Crystal	Space group	Case	experiment	Functional	Remark	Result
cubic indium monoarsenide	F-43m	under uniaxial strain of -1% in the [111] direction	unstrained InAs (F-43m): volume 27.79 Å³/atom (diffraction)	GGA-PBE	-	mean atomic volume 29.7 Å3/atom
ordered Hg0.5Zn0.5Te	P-4m2	-	-	r²SCAN	doubtful: it includes the strain energy of another functional's geometry	formation energy from the elements -0.36 eV per atom
ScB7N8	Amm2	-	-	GFN1-xTB (tight binding)	-	mean atomic volume 8.6 Å3/atom
ZnSnO2 (zinc tin oxide)	P4mm	-	-	LDA	doubtful	electron effective mass 0.34 mₑ
aluminium oxide (Al2O3)	R3m	-	Al2O3 (R-3c): volume 8.48 Å³/atom (diffraction)	PBEsol+D3(BJ)	-	mean atomic volume 9.1 Å3/atom
Si2As3PO14	P1	+2% biaxial strain in the (001) plane	-	GGA-PBEsol	-	largest Si–ligand distance in the first coordination shell 1.838 Å; out-of-plane strain normal to (001) -1.300 %
orthorhombic tridymite (silicon(IV) oxide)	C222_1	(001) biaxial strain, ε = +2%	SiO2 (C2221): a = 5.034, b = 8.755, c = 8.212 Å (diffraction, on the paper's own axes); unstrained SiO2 (α-tridymite, C2221): density 2.26 g/cm³	GGA-PBEsol	-	a 5.101 Å; b lattice parameter 9.053 Å; lattice constant c 8.336 Å; density ρ 2.074 g/cc; average nearest-neighbour interatomic distance 1.615 Å; minimum first-shell coordination distance d_min of O 1.610 Å
AlBN2	P3m1	-3.6% biaxial strain in the (0001) plane, other dimensions held	-	GGA-PBEsol	-	strain energy 43.84 meV per atom; half-trace of the in-plane stress tensor (compression negative) -25.42 GPa
Li-Zr-Pt compound LiZrPt2	Fm-3m	pressure: 6 GPa	-	GGA-PBEsol	-	density of electronic states g(E) within roughly 0.2 eV on either side of the Fermi level 0.463 states/eV per atom; Fermi velocity averaged over the Fermi surface 7.611 10⁵ m/s
ferrite (elemental iron)	-	-	volume 11.77 Å³/atom (300 K, diffraction)	RPBE	-	mean atomic volume 11.8 Å3/atom
Au-In-Sn compound Au2In6Sn	P-3m1	(0001) biaxial strain, ε = +2.4%	-	r²SCAN	-	mean atomic volume 26.7 Å3/atom
orthorhombic MgGeN2	Pna21	-	-	PBEsol+D3	-	mean atomic volume 11.9 Å3/atom
Cs2LiLuCl6 (cesium lithium lutetium chloride)	R-3m	-	-	WC	-	harmonic average of the effective mass of holes over crystal directions 1.753 mₑ
disilicon dinitride oxide (Si2N2O)	Cmc2_1	[100] axis strained by +2%, remaining dimensions unchanged	-	GGA-PBE	-	harmonic average of the effective mass of holes over crystal directions 1.984 mₑ; tension-positive uniaxial stress 6.267 GPa
LuScAl2O6	Fm-3m	-	-	MACE-MPA-0 (machine-learned potential)	-	mean atomic volume 9.7 Å3/atom
Ni3S4	Fd-3m	-	-	SCAN	-	density of electronic states g(E) within roughly 0.4 eV on either side of the Fermi level 0.572 states/eV per atom